First-principles data

| compound | space group | case | functional | calculated band-gap energy [eV] | lab value |
|---|---|---|---|---|---|
| NaCsGe2Cl6 | Fm-3m, No. 225 | - | hybrid DFT (HSE06) | 1.14 | - |
| NaBi3O4Cl2 | Amm2 | - | hybrid DFT (HSE06) | 3.53 | NaBi3O4Cl2 (alloy, I4/mmm): band gap 3.04 eV (UV-vis diffuse reflectance) |
| AlMgLi2NaS4 | Cc, No. 9 | - | r²SCANh | 4.83 | - |
| BeB2O4 | R-3, No. 148 | - | hybrid DFT (HSE06) | 9.66 | - |
| ZrK2S3 | P2_1/m, No. 11 | - | hybrid DFT (HSE06) | 2.36 | - |
| Re2SiAs2 | P-4c2, No. 116 | - | r²SCAN+rVV10 | 0.51 | - |
| Mn4AsBr5 | C2/m | - | HSE06+D3 | 2.59 | - |
| InIrEu2 | Fm-3m, No. 225 | - | DFT (r2SCAN) | 0.00 | - |
| ReRuO4 | P2/c, No. 13 | - | DFT (PBEsol) | 0.00 | - |
| Sn3Cs4I2Br10 | Cm, No. 8 | spin-unpolarized | r²SCAN+rVV10 | 0.61 | - |
| BaSi(BO3)2 | R-3 | - | DD-r²SCANH with spin-orbit coupling | 8.59 | - |
| LiNaS | P4/nmm, No. 129 | - | DD-r²SCANH | 5.50 | - |
| Mg5SeS4 | I-4, No. 82 | - | r²SCANh | 4.50 | - |
| BeCa2F6 | C2, No. 5 | - | hybrid DFT (HSE06) | 9.82 | - |
| B2AsP | I-42d, No. 122 | - | DD-r²SCANH with spin-orbit coupling | 1.87 | - |
| FeSbO4 | Pnc2 | - | r²SCAN+rVV10 | 1.85 | - |
| RbLu2TaO6 | P21/m | - | hybrid DFT (HSE06) | 4.63 | - |
| YLuLi2O4 | Pc, No. 7 | - | hybrid DFT (HSE06) | 5.70 | - |
| ScAgP2S6 | P-31c, No. 163 | - | hybrid DFT (HSE06) | 3.06 | - |
| HfPbO3 | Cmcm, No. 63 | - | hybrid DFT (HSE06) | 3.51 | HfPbO3 (perovskite, Pbam): band gap 3.4 eV (optical measurement) |
| IrTeCl | Pmn2_1, No. 31 | - | r²SCAN+D4 | 0.44 | - |
| CuLi5S3 | P3m1, No. 156 | - | hybrid DFT (HSE06) | 3.19 | - |
| KTl5S3 | R3 | - | r²SCAN+rVV10 | 0.76 | - |
| Sr3BaSbI5 | P2/m, No. 10 | - | hybrid DFT (HSE06) | 1.79 | - |